Calculated properties

Mg3Zn2O5 [C2/m], -1.6% biaxial strain in the (001) plane
functional: GGA-PBE
remark: doubtful
hole conductivity effective mass (directional harmonic mean): 0.999 mₑ

MoReS4 [P-6m2, hexagonal], external pressure of 1 GPa
functional: DFT-LDA
mean density of states in a window of roughly ±0.2 eV centred on E_F: 0.536 states/eV per atom
maximum local spin moment: 0.000 μB

CSiO4 [P-3m1, trigonal]
functional: GGA-PBE
formation energy per atom: -1.40 eV per atom

Sr2HfFeO6 [Fm-3m], no spin
functional: r²SCAN
remark: doubtful
mean density of states in a window of roughly ±0.4 eV centred on E_F: 0.619 states/eV per atom

ScInGa2O6 [Cm, monoclinic], under biaxial strain of +3% in the (001) plane
functional: GGA-PBEsol
cell parameter a: 13.17 angstrom
unit-cell parameter b: 3.314 angstrom
lattice constant c: 5.933 angstrom
mass per unit volume: 5.254 g cm⁻³
average nearest-neighbor distance ⟨d_NN⟩: 1.935 angstrom
shortest bond length from O to its first coordination sphere: 1.858 angstrom

In2Sb2SeTe5 [Cm, monoclinic], lattice parameters set to Bi2Sb2SeTe5 values
functional: PBE+D3(BJ)
mean density of states in a window of roughly ±0.2 eV centred on E_F: 0.281 states/eV per atom

Mo2S3Te [P-6m2, hexagonal], under biaxial strain of -2% in the (0001) plane
functional: PBE+D3(BJ)
relative change in the (0001) interplanar spacing: 0.844 %

InN, under biaxial strain of +1.6% in the (0001) plane
functional: GFN1-xTB (tight binding)
atomic volume: 17.8 Å^3/atom
lab value: unstrained InN (P63mc): volume 15.39 Å³/atom (diffraction)

HfZrO4 [Pc, monoclinic], under biaxial strain of -4.5% in the (001) plane
functional: PET-MAD-S 1.6 (machine-learned potential)
atomic volume: 10.6 Å^3/atom

HfOSe [F-43m, cubic]
functional: HSE03
theoretical band gap E_g: 1.75 eV

TiSi [Cmmm, orthorhombic]
functional: PET-OMat-S (machine-learned potential)
atomic volume: 14.6 Å^3/atom

Cu3ZnO4 [Pmm2, orthorhombic]
functional: SevenNet-l3i5 (machine-learned potential)
remark: without LO-TO splitting
ω_max(Γ): 533 cm⁻¹

PbSrTi2O6 [P4/mmm, tetragonal]
functional: MACE-MPA-0 (machine-learned potential)
atomic volume: 12.4 Å^3/atom

RbLaMnO3 [Imm2, orthorhombic], external pressure of 2 GPa
functional: GGA-PBEsol
cell parameter a: 3.713 angstrom
unit-cell parameter b: 3.863 angstrom
lattice constant c: 12.35 angstrom
mass per unit volume: 6.134 g cm⁻³
average nearest-neighbor distance ⟨d_NN⟩: 2.094 angstrom
average Mn-site bond length (4 nearest neighbors): 1.927 angstrom

W2MoS6, sheet, +4.8% uniaxial strain along a shortest lattice vector
functional: GFN1-xTB (tight binding)
electron band mass: 0.48 mₑ

half-Heusler TiCoSb [F-43m, cubic], uniaxial strain ε = +2.4% along [110]
functional: r²SCAN
atomic volume: 16.9 Å^3/atom